Simulation summary

Within r²SCAN, Au3Cu2Ge in Cmmm is found to have a volume of 16 Å³/atom.
LaScOSe2 in P4/nmm was studied in vdW-DF2, where its volume equals 24 Å³/atom.
BiScPb2O6 in R-3 (+1.5% axial strain in the [0001] direction) was studied in HSE, where its volume equals 14 Å³/atom.
Within HISS, Al3Co2Cu in I4/mmm is found to have a volume of 12 Å³/atom.
Within r²SCAN, Ta2Nb4As3Bi3 in Cm ((100) biaxial strain, ε = +1.5%) is found to have a volume of 21 Å³/atom.
CoV11 in Immm (+2.4% axial strain in the [001] direction) was studied in HSE, where its volume equals 13 Å³/atom.
Al4Fe2Mn in R-3m (P = 20 GPa) was studied in GGA-PBEsol (remark: doubtful), where its volume equals 12 Å³/atom.
Zn6RuIrLa8 in Cmmm (P = 3 GPa) was studied in r²SCAN, where its volume equals 24 Å³/atom.
Within MACE-MPA-0 (machine-learned potential), chalcostibite CuSbS2 in Pnma (at 3 GPa) is found to have a volume of 20 Å³/atom. Measurements on CuSbS2 (Pnma) at ambient pressure find a volume of 20.69 Å³/atom (diffraction).
Cu3Cr2Ge in P6_3/mmc was studied in MS2 (remark: not the ground state), where its volume equals 13 Å³/atom.
Within EAM (force field), WPt5 in P4/mmm (at 10 GPa) is found to have a volume of 15 Å³/atom.
Within HSE, Bi3O in P6_3/mcm is found to have a volume of 23 Å³/atom.
Within r²SCAN, PtY2 in Pnma is found to have a volume of 25 Å³/atom.
Within PET-OMat-S (machine-learned potential), BiNbTi in P4/nmm is found to have a volume of 20 Å³/atom.
Within r²SCAN, ZrHfMg2N4 in P2/m ((001) biaxial strain, ε = -2%) is found to have a volume of 11 Å³/atom.
Within PET-OMat-S (machine-learned potential), Ru3CoNb2 in Cmmm is found to have a volume of 15 Å³/atom.